Computed values

| compound | space group | system | theory | remark | result | experiment |
|---|---|---|---|---|---|---|
| Ca<sub>2</sub>Rh<sub>12</sub>Sb<sub>7</sub> | #174 | - | r²SCAN | - | V/N 18.2 A^3/atom | - |
| CrPTe<sub>3</sub> | #12 | - | r2SCAN+rVV10 | the magnetic order is undecided | largest local moment 3.12 μ_B; net magnetization 0.00 T; magnetic energy difference ΔE = E<sub>other</sub> − E<sub>FM</sub> (lowest-energy other order) 0.0 meV per magnetic atom | - |
| GaS | #166 | - | G₀W₀@r2SCAN, before the exciton | - | calculated fundamental gap from G0W0 without electron–hole interaction 2.85 eV | - |
| Sc<sub>3</sub>PtAl<sub>3</sub>Si<sub>2</sub> | #189 | - | r²SCAN | - | modulus of elasticity in shear 80 GPa; Young's modulus 197 GPa | - |
| Ti<sub>4</sub>TaC<sub>4</sub> | #12 | (0 0 1) face | r²SCAN | - | workfunction 3.15 eV | - |
| β-B<sub>2</sub>O<sub>3</sub> | #36 | - | TASK | - | calculated band gap 11.00 eV | B2O3 (phase not stated): band gap = 9.0 eV |
| CdBeTe<sub>2</sub> | #115 | - | r2SCAN+rVV10 with independent particles and HSE06's gap | - | spread in the absorption edge across light polarizations 0.53 eV; ε<sub>∞</sub> (IPA) 7.15; theoretical maximum solar cell efficiency for a film 500 nm thick 10.1 %; absorption coefficient at 589 nm 0.00 per μm | - |
| Ba<sub>8</sub>Mn<sub>8</sub>O<sub>21</sub> | #6 | - | r2SCAN+U | - | crystal density 5.91 g/cc; E<sub>hull</sub> (compound itself excluded from the hull) -1 meV/atom | - |
| CaAl<sub>4</sub> | #139 | (1 1 2) face | r²SCAN | - | specific surface energy 0.74 J m⁻² | - |
| MgZnS<sub>2</sub> | #122 | - | G₀W₀@r2SCAN | - | p-type Fermi surface complexity factor N<sub>v</sub>*K* from G0W0 1.8; G₀W₀ quasiparticle hole mass in the direction of smallest mass 1.17 mₑ; G0W0 hole effective mass along the heaviest direction 1.22 mₑ; assured Fermi surface complexity factor for holes from G0W0 1.8; assured DOS mass m<sub>d</sub>* for holes from G₀W₀ 1.78 mₑ | - |
| Al<sub>4</sub>V<sub>2</sub>O<sub>9</sub> | #165 | - | r2SCAN+rVV10 | - | calculated band gap 0.41 eV | - |
| Hf2CuGa3 | Cm | - | Eliashberg theory (on r2SCAN's linear response, with PBEsol's spin-orbit correction) | - | Sommerfeld coefficient γ (r2SCAN, SOC-corrected where applicable) 6.24 mJ/(mol K²); anisotropic Migdal–Eliashberg critical temperature T<sub>c</sub> (r²SCAN, SOC-corrected where applicable) 0.0 K; λ<sub>e</sub>-ph 0.31; T<sub>c</sub> (isotropic Migdal–Eliashberg) 0.0 K; electron–phonon coupling constant times mean square phonon energy (r2SCAN, including any spin–orbit correction) 82 meV²; r2SCAN logarithmically averaged phonon energy ħω_log, with the spin-orbit coupling correction if any 13.7 meV | - |
| beta-Nb<sub>2</sub>N | #162 | reaction: release_N2 | the RPA on a reaction (on r2SCAN's orbitals) | - | reaction energy for N<sub>2</sub> release in the random phase approximation 5.90 eV per molecule | - |
| Y2Ni2Al | Immm | (112) surface, no spin | r²SCAN | - | workfunction 3.54 eV | - |
| BiZnVO<sub>5</sub> | #14 | - | r²SCAN | - | bulk elastic modulus 73 GPa | - |
| SrIn<sub>2</sub>O<sub>4</sub> | #227 | - | r²SCAN | - | magnetization M 0.00 Bohr magnetons per atom | - |
| Y<sub>2</sub>ScGe<sub>2</sub> | #127 | - | r²SCAN | - | hyperbolic window width ΔE 0.00 eV; CIE 1976 a,b chroma 3; L* value 73; CIE a* 1; colour coordinate b* 3; plasma energy (minimum over polarisation directions) 1.76 eV | - |
| ZnFe2O4 | Imma | - | r2SCAN+U | - | bulk elastic modulus 192 GPa | ZnFe2O4 (franklinite, Fd-3m): bulk modulus = 182.4 GPa (single crystal, adiabatic, synthetic crystal, ultrasonic) |
| CaAgSi<sub>2</sub> | #63 | - | r²SCAN | - | line resistivity at 8 nm linewidth and 300 K (square cross-section, r2SCAN with any spin-orbit coupling correction) 27.6 micro-ohm cm; τ<sub>Drude</sub>(300 K) 17.1 fs; phonon-limited resistivity at 77 K from the Ziman formula (r2SCAN, including any spin-orbit correction) 2.07 micro-ohm cm; unscreened plasma frequency ω<sub>p</sub> from the r²SCAN functional 4.19 eV; temperature coefficient of the phonon-limited resistivity at 300 K (r2SCAN, with any spin-orbit correction) 0.385 % per K; r2SCAN electrical resistivity anisotropy ratio (max/min, including any SOC correction) 2.12 | - |
| Sc5GeTe4 | I4/m | (310) surface | r²SCAN | - | workfunction 3.47 eV | - |
| zinc-blende ZnO | - | - | r²SCAN | without LO-TO splitting | highest Γ-point phonon frequency 390 cm⁻¹ | ZnO (P63mc): highest zone-centre phonon = 551.7 cm⁻¹ (single crystal, 10 K, inelastic neutron scattering) |
| Ta3Be2 | P4/mbm | (100) surface | r²SCAN | - | workfunction 3.93 eV | - |
| Ca3IrO6 | P21/c | - | r²SCAN | - | largest local moment 1.17 μ_B; net magnetization 0.00 T; magnetic energy difference ΔE = E<sub>other</sub> − E<sub>FM</sub> (lowest-energy other order) -35 meV per magnetic atom | - |
| Bi<sub>2</sub>Mg<sub>4</sub>O<sub>9</sub> | #165 | (0001) face | r²SCAN | - | E<sub>vac</sub> − E<sub>VBM</sub> 6.16 eV | - |